compound	space group	system	experiment	functional	calculated band gap Eg [eV]
V3PO7	R3m	(11-20) surface plane, 12.0 Å thick	-	r2SCAN	0.47
Sn2Ge3C	Imm2	(100) surface plane, 9.7 Å thick	-	HISS	0.54
SC16 GaAs	Pa-3	(001) surface, 3.5 Å film	bulk GaAs (zincblende, F-43m): band gap = 1.42 eV (300 K, spectroscopic ellipsometry)	HSE06	2.38
CoGaGe	F-43m	(110) surface plane, 9.8 Å thick	-	LDA	0.00
MnZn4Ga8	Immm	-	-	PBEsol	0.00
BaSnNb2O8	C2/m	-	-	HISS+SOC	6.78
Al2AsBi	I-42d	(110) surface plane, 10.6 Å thick	-	HSE06	0.98
Cd2SnSe4	Fmm2	-	-	r²SCANh	2.11